Computed values

Task: estimate the r2SCAN meta-GGA result for the (100) surface of Rb2CuTaS4 [Fddd] (4.1 Å film).
Answer: E$_{surf}$ 1.1 J/m2

Q: What does DFT (PBEsol) give for Pd$_{2}$MnTe$_{4}$ [#141]?
A: The density of electronic states g(E) within roughly 0.4 eV on either side of the Fermi level is 0.657 states/eV per atom, the spin polarization near the Fermi level is -11.71 % and the largest local magnetic moment (spin contribution) is 3.002 μB.

Task: estimate the r2SCAN+D3(BJ) result for ordered In$_{0.75}$Ga$_{0.25}$Se [#160].
Answer: length of lattice vector a 3.953 Å and cell length c 50.13 Å

Q: What does PET-OMat-S (machine-learned potential) give for Pt$_{3}$Cu$_{4}$ [#139]?
A: The G$_{H}$ is 59.71 GPa, the VRH-averaged elastic modulus E is 161.4 GPa, the c$_{11}$ is 281.6 GPa, the c$_{12}$ is 119.6 GPa, the c$_{13}$ is 164.8 GPa and the c$_{33}$ is 189.3 GPa.

Task: estimate the optB88-vdW result for germanium monoselenide [#44].
Answer: calculated band gap 0.6 eV
As measured, GeSe (Pnma) has a band gap of 1.2 eV (optical).

Q: What does HSE06 hybrid DFT give for a (010)-oriented slab of Al$_{2}$Si$_{2}$O$_{7}$ (≈12-Å-thick layer with the outermost Al substituted by In, indices in the ordered crystal's lattice basis)?
A: The calculated direct gap E$_{g}$,dir is 4.346 eV.

Q: What does vdW-DF-C09 give for the (010) face of AlCu [#11] (t$_{film}$ = 10.0 Å)?
A: The density of electronic states g(E) within roughly 0.2 eV on either side of the Fermi level is 0.372 states/eV per atom.

Q: What does HSE06 hybrid DFT give for BaSiSe$_{3}$ [#12]?
A: The calculated band gap is 3.1 eV.

Q: What does SG4 give for RbGaBiH [#156]?
A: The incompressibility is 23 GPa.

Task: estimate the r2SCAN meta-GGA result for ordered Fe$_{3}$Ge$_{0.5}$Si$_{0.5}$ [#123].
Answer: length of lattice vector a 3.634 Å and cell length c 7.251 Å

Q: What does HSE06 hybrid DFT give for Zn incorporated on the Ge sublattice (Zn$_{\mathrm{Ge}}$) (6-fold site) in titanite-type CaGe$_{2}$O$_{5}$ [#15] (1 out of 8) (remark: doubtful: it includes the strain energy of another functional's geometry)?
A: The ΔE$_{sub}$ is 4.7 eV.

Q: What does MACE-MPA-0 (machine-learned potential) give for a neutral Si vacancy defect (Vac$_{\mathrm{Si}}$) (site 3 of 3) in La$_{2}$Rh$_{3}$GaSi$_{4}$ [#115] (30-atom cell, μ$_{i}$ = μ$_{i}$(pure element))?
A: The formation enthalpy is 1.9 eV.